Compound, Space group, Case, Theory, Remark, Result, expt.
Cs₂Te₃, Cmc2₁, "(110) facet, 20.6 Å film", DFT-r2SCAN, -, surface energy 0.15 J/m², -
Mg₂Cd₄Se₃Te₃, Cm, "neutral selenium monovacancy (V_Se) (site 2 of 3), 36-atom cell", DD-r²SCANH, -, calculated widest gap near the Fermi level 2.215 eV; calculated gap between filled and empty levels 2.215 eV, -
WSeTe, C2/m, "2D sheet, 1 layer", rVV10, -, work function 4.69 eV, -
La2Sc, Immm, -, LAK, -, density of states within about 0.4 eV of the Fermi level 1.458 states/eV per atom, -
CoGaB2O6, R-3, "neutral O vacancy, 40-atom cell, from the pure elements", DFT-PBEsol, doubtful, formation energy 5.08 eV, -
WReS₃Se, Cm, "2D sheet, 3 layers", DFT (LDA), -, density of states within about 0.2 eV of the Fermi level 0.486 states/eV per atom, -
MnFe5Ni4, Pmmm, -, SevenNet-0 (machine-learned potential), -, shear modulus (Hill average) 65.07 GPa; Young's modulus (Hill average) 173.4 GPa; Poisson's ratio (Hill average) 0.332; longitudinal speed of sound in a polycrystal 5.470 km/s; transverse speed of sound in a polycrystal 2.740 km/s; elastic Debye temperature 412.7 K, -
Th₃N₄, R3̄m, "neutral thorium monovacancy (V_Th) (6-fold site), 28-atom cell, N-rich", MACE-MPA-0 (machine-learned potential), -, formation energy 4.43 eV, -
CsAgRuBr₆, P312, -, DFT-r2SCAN, "doubtful: the cells may be in different spin or electronic states, so their differences needn't come from the stated change", largest spin moment on one atom 1.213 μB, -
ordered GaP₀.₂₅As₀.₂₅Sb₀.₅, I4̄, "nitrogen substitutional on phosphorus (N_P), 1 in 4", DFT-HSE06, doubtful: it includes the strain energy of another functional's geometry, substitution energy 1.57 eV, -
CaSb, R3m, "(11-20) surface, 9.7 Å film", DFT-HSE06, -, calculated smallest direct gap 0.394 eV, -
BaRh₂Zn₂, I4/mmm, "(100) facet, 4.5 Å film", vdW-DF3-opt2, -, work function 3.67 eV, -
TiSnPtS6, R3, "sheet, 1 layer", mTASK, doubtful, ionization potential 6.83 eV, -
V₂Ru, P3̄m1, "(101̄0) facet, 10.9 Å film", DFT-HSE06, -, density of states within about 0.2 eV of the Fermi level 0.548 states/eV per atom, -
CsPSSe₂, Immm, "(110) facet, 5.7 Å film", DFT-PBEsol, -, ionization potential 4.99 eV, -
ZrHg, P4/mmm, -, MACE-MPA-0 (machine-learned potential), -, shear modulus (Hill average) 40.92 GPa; Young's modulus (Hill average) 107.8 GPa; elastic constant C11 131.5 GPa; elastic constant C12 68.67 GPa; elastic constant C13 85.55 GPa; elastic constant C33 144.3 GPa, -
CsLi3Ta2Nb2S12, C2/m, -, DFT-HSE06, -, formation energy -1.00 eV per atom, -
ZrIrAs, P6̄2m, "(101̄0) facet, 17.0 Å film", PET-MAD-S 1.6 (machine-learned potential), -, surface energy 1.87 J/m², -
CaNiAgGe, P4/nmm, "(100) facet, 3.9 Å film", DFT-HSE06, -, calculated band gap 0.00 eV, -
LaAs₂, P2₁/c, -, PET-MAD-S 1.6 (machine-learned potential), -, volume 25.5 Å³ per atom, "LaAs2 (Cc): volume = 24.90 Å³/atom (295 K, diffraction)"
fluorite-type PtSn2, Fm-3m, "Zr substituting for Sn, 1 in 16", DFT-r2SCAN, -, density of states within about 0.4 eV of the Fermi level 0.337 states/eV per atom, -
Zr₂Ru₃PdSi₃, Amm2, "(110) facet, 7.1 Å film", DFT-PBEsol, -, density of states within about 0.2 eV of the Fermi level 0.672 states/eV per atom, -
SrRhO6At, P312, "neutral Sr interstitial, 27-atom cell, from the pure elements", BEEF-vdW, -, formation energy -2.94 eV, -
Hf₃IrAu₂Al₃, P6̄2m, -, DFT-HSE06, -, calculated band gap 0.00 eV, -
CdI2-type HfSe₂, -, -, DFT-r2SCAN, -, calculated widest gap near the Fermi level 0.812 eV; calculated gap between filled and empty levels 0.812 eV, band gap = 1.13 eV (1T octahedral layered)
VGaO₂, R3̄m, "(112̄0) facet, 6.9 Å film", DFT-HSE06, -, density of states within about 0.2 eV of the Fermi level 0.208 states/eV per atom, -
YFe₄Ge₂, -, "film with its surfaces parallel to the (100) planes, about 7 Å thick, with Pb for the outermost Ge", DFT-r2SCAN, doubtful, work function 4.38 eV, -
Rb₂RuCl₅Br, I4mm, "(100) facet, 7.0 Å film", DFT-PBEsol, -, work function 5.79 eV, -
TiRuZn, I4mm, "neutral zinc-on-ruthenium antisite (Zn_Ru), 27-atom cell, from the pure elements", DFT-HSE06, doubtful: it includes the strain energy of another functional's geometry, formation energy 2.47 eV, -
ZnCdV₂O₇, C2, -, DFT-PBEsol, -, mean electronic relative permittivity 5.045; long-wavelength refractive index (mean over directions) 2.246, -
SrPtNiGa₂, P4/nmm, "neutral nickel monovacancy (V_Ni), 30-atom cell", DFT-PBEsol, -, density of states within about 0.4 eV of the Fermi level 0.503 states/eV per atom, -
Cs2ZrCl4Br2, C2/m, -, WC, -, calculated band gap 3.24 eV, -